Calculated properties

Sc8N5 in #166 | r2SCAN meta-GGA | theoretical bandgap: 0.00 eV
GaAl2P3 in #9 | HSE06 hybrid DFT | atomic volume: 20.5 Å^3/atom
Sr12Al14O33 in I-4, N on O's site | the study of a defect (r2SCAN, against HSE06's band edges, with one trapped carrier's self-interaction removed) | ΔHf of the defect at EF = E_VBM + Eg/2 in its most favorable growth limit: 0.98 eV
CaMg4Zn2 in #139 | r2SCAN meta-GGA | compression modulus: 40 GPa
CdBe2Se3 in #43, (1 0 0) facet | r2SCAN meta-GGA | surface formation energy: 0.39 J/m^2
D03 Fe3Co in Fm-3m, interstitial B | r2SCAN meta-GGA (remark: sensitive to the k-mesh) | B binding energy (one added atom): -1.27 eV
calcium diantimonide in #12 | r2SCAN+rVV10 | formation energy from the elements: -0.63 eV/atom
Ga2TeS2 in #109 | HSE06+D3 | total magnetic moment per atom: 0.00 μ_B/atom
HfTi2C2 in #166 | r2SCAN meta-GGA | shear elastic modulus: 50 GPa | E: 136 GPa
Nb2MnCo3 in #194 | r2SCAN meta-GGA | largest local moment: 2.79 Bohr magnetons | μ0M: 0.00 T | spin polarization ratio at the Fermi energy (absolute value): 0.00 % | energetic preference for ferromagnetism over the lowest-lying alternative ordering: -31 meV per magnetic atom
CaIrGa3 in #221, (1 1 0) facet | the study of adsorption in HSE06+D4 (starting from r2SCAN's structures) | adsorption energy ΔE_S calculated with HSE06+D4: -2.311 eV
SrTe2 in #140 | r2SCANh | atomic volume: 35.1 Å^3/atom
TlAl15As16S48 in #8 | optB86b-vdW | total magnetic moment per atom: 0.00 μ_B/atom
L21 Ni2NbGa, (2 1 1) facet, non-spin-polarized | r2SCAN meta-GGA | work function φ: 4.37 eV
Sr5Bi3O in #62 | r2SCAN meta-GGA | mass per unit volume: 5.73 g/cm^3 | decomposition energy ΔEd (compound minus competing phases): 49 meV/atom | cohesive energy: 3.58 eV/atom | D(EF): 0.70 per eV per atom
Mg3NiO4 in #221 | r2SCAN+U+rVV10 | compression modulus: 178 GPa
titanyl sulfate in #33 | r2SCAN meta-GGA | formation energy from the elements: -2.22 eV/atom; vs experiment: TiO(SO4) (phase not stated): formation enthalpy = -1637 kJ/mol (298 K)
calcium titanate in #148 | r2SCAN meta-GGA | formation energy from the elements: -3.41 eV/atom; vs experiment: CaTiO3 (perovskite, Pnma): formation enthalpy = -397 kcal/mol (298 K)
Gd3Zn11 in #71, (0 0 1) facet | r2SCAN meta-GGA | work function φ: 3.31 eV
Mn4Ni15Pd in #123 | r2SCAN meta-GGA | formation energy from the elements: -0.15 eV/atom
TaIr3Al2 in #123, (1 0 0) facet | r2SCAN meta-GGA | work function φ: 4.34 eV
K2AgVSe4 in #70 | r2SCAN+rVV10 | atomic volume: 28.0 Å^3/atom; vs experiment: volume = 28.67 Å³/atom (diffraction)
Y2IrGa8 in #123 | r2SCAN meta-GGA | shear elastic modulus: 48 GPa | E: 122 GPa
RbSb2Se4 in #2 | an optimally tuned hybrid (PBE-based) | optimally tuned short-range exact-exchange fraction: 29.5 % | quadratic spread of the Wannier function used to tune the functional: 2.40 Å²